DFT results

Experiment gives unstrained Co3La2 (Cmce) an ordered moment of 0.35 μB (powder, for Co, neutron diffraction). Within GGA-PBEsol, orthorhombic Co3La2 in Cmce ((001) biaxial strain, ε = +2%) is found to have a DOS near EF (about ±0.2 eV) of 1.041 states/eV per atom, a spin polarisation of the electronic states near the Fermi level of -34.15 % and a maximum local spin moment of 0.922 Bohr magnetons.

Within GGA-PBE, monoclinic ordered NbAs0.25P0.75 in C2 (+1.5% shear, axes [001] and [010]) (remark: doubtful) is found to have a DOS near EF (about ±0.2 eV) of 0.128 states/eV per atom.